First-principles data

La2Mn2O3Te2 (I4/mmm, #139), -2.4% biaxial strain in the (100) plane, other dimensions held by r2SCAN (remark: without LO-TO splitting) -> highest optical phonon frequency at Γ 449 cm^-1
IrTeBr (P3m1) by rev-vdW-DF2 -> elastic stiffness c13 20.95 GPa, elastic stiffness c33 25.74 GPa, elastic stiffness c44 12.11 GPa, Poisson's ratio from the Hill-averaged bulk and shear moduli 0.273
HfS3 (P21/m, #11), +3% uniaxial strain along [100] by HSE06+D3 (remark: without LO-TO splitting) -> highest optical phonon frequency at Γ 554 cm^-1 [experimental value: unstrained HfS3 (monoclinic P2_1/m, P21/m): highest zone-centre phonon = 524 cm⁻¹ (single crystal, 300 K, Raman)]
In5AlP3As3 (P3m1, #156) by r2SCANh -> calculated band gap Eg 1.3 eV
Hf2Mn3Ga (R-3m), +1% biaxial strain in the (0001) plane, other dimensions held by r2SCAN -> mean nearest-neighbour distance 2.612 Å, smallest first-neighbour distance of hafnium 2.879 Å, maximum distance from Hf to its first-shell neighbors 3.082 Å
Rb2NbSeBrCl4 (I4mm, #107) by PET-MAD-S 1.6 (machine-learned potential) -> formation energy -1.8 eV atom⁻¹
ScYAl2N4 (P2/m, #10) by TM -> cell volume per atom 11 Å³ per atom
Mg3NCl2I (Pm, #6) by HSE06 (remark: doubtful: it includes the strain energy of another functional's geometry) -> formation energy -1.3 eV atom⁻¹
ScVO4 (Cmcm, #63) by GAM -> CBM effective mass 1.16 m₀
In2SnF4 (I4/mmm) by rVV10 -> elastic stiffness c13 18.50 GPa, elastic stiffness c33 32.69 GPa, elastic stiffness c44 17.07 GPa, Poisson's ratio from the Hill-averaged bulk and shear moduli 0.282
NiSi2 (Fm-3m, #225), +2.25% shear strain between [110] and [001] by MACE-MPA-0 (machine-learned potential) -> lowest optical-branch frequency at the BZ center (negative for an imaginary mode) 256.9 cm^-1
Na3Ag3Sb2 (R-3m), -1% uniaxial strain along [0001] by r2SCAN (remark: without LO-TO splitting) -> highest optical phonon frequency at Γ 220 cm^-1
In2ScTi5Ag4 (I4/mmm, #139) by PBEsol+DMFT -> largest persistent d-electron local moment in the paramagnet 1.007 Bohr magnetons, instantaneous d-shell moment (maximum over sites) 1.902 Bohr magnetons, m*/m_band 1.583
SnZrS3Se (Cm, #8) by rVV10 -> density of states N(E) averaged over approximately EF ± 0.2 eV 0.164 states/eV per atom, polycrystalline shear modulus in the Voigt-Reuss-Hill approximation 17.39 GPa, E_Hill 44.63 GPa, Poisson's ratio from the Hill-averaged bulk and shear moduli 0.283
SrLiSF (P4/nmm) by PBEsol -> elastic stiffness c33 77.05 GPa, elastic stiffness c44 37.21 GPa, Poisson's ratio from the Hill-averaged bulk and shear moduli 0.240, vL (polycrystal) 5.312 km/s, transverse sound velocity vt of the polycrystalline aggregate 3.108 km/s, Debye temperature (elastic) 398.7 K
TaV2C3 (P4/nmm, #129) by PET-OMat-S (machine-learned potential) -> polycrystalline shear modulus in the Voigt-Reuss-Hill approximation 187.3 GPa, E_Hill 460.2 GPa, elastic stiffness c11 528.5 GPa, elastic stiffness c12 190.1 GPa, elastic stiffness c13 130.8 GPa, elastic stiffness c33 581.8 GPa
MgTiRhTl (F-43m, #216) by PET-OMAD-S (machine-learned potential) -> polycrystalline shear modulus in the Voigt-Reuss-Hill approximation 15.45 GPa, E_Hill 44.49 GPa, elastic stiffness c11 131.7 GPa, elastic stiffness c12 120.6 GPa, elastic stiffness c44 29.76 GPa, Poisson's ratio from the Hill-averaged bulk and shear moduli 0.440
AgAcPH (P4/nmm, #129), +1.2% shear strain between [100] and [001] by r2SCAN -> total energy per atom referenced to zero strain 0.468 meV per atom, τ 0.654 GPa
MgAg2Cu (I4/mmm, #139), -1.2% biaxial strain in the (110) plane by r2SCAN+SOC -> cell volume per atom 16 Å³ per atom
Y3PdIn2Al3 (P-62m, #189) by LDA -> formation energy -0.7 eV atom⁻¹
PtNi3 (R-3m, #166) by LDA (VWN) -> net magnetization 0.5 μB/atom [experimental value: Ni0.75Pt0.25 (alloy): saturation moment per atom = 0.44 μB]
CdSb2PbO6 (R3, #146) by PBEsol -> orientationally averaged effective hole mass (harmonic average) 2.909 m₀, polycrystalline shear modulus in the Voigt-Reuss-Hill approximation 13.92 GPa, E_Hill 37.27 GPa, elastic stiffness c11 104.5 GPa, elastic stiffness c12 69.74 GPa
RbSrCaO6I (R3, #146), at 10 GPa by PBEsol (remark: without LO-TO splitting) -> highest optical phonon frequency at Γ 758 cm^-1
Sc2AsSe (R-3m, #166), on the lattice of Sc2AsS by r2SCAN -> bulk resistivity at room temperature 15 uOhm cm